First-principles data

PdCoF$_4$ (Cmmm) was studied in GGA-PBE (remark: doubtful), where its cell parameter along the c axis equals 3.221 Å and its smallest first-neighbour distance of fluorine equals 1.963 Å. Within PBE+U, CrIr$_2$O$_6$ (P4$_2$/mnm) is found to have a volume per atom of 11 Å³ per atom. In the lab, unstrained ZrO2 (P21/c) shows a volume of 11.73 Å³/atom (298 K, diffraction). Within rigid-ion Morse (force field), monoclinic zirconium(IV) oxide (biaxial ε$_∥$ = -1.5%, (001) plane) is found to have a volume per atom of 12 Å³ per atom. TiZrBa$_2$O$_6$ (P4/mmm) was studied in SevenNet-l3i5 (machine-learned potential), where its bulk modulus B$_0$ equals 155 GPa.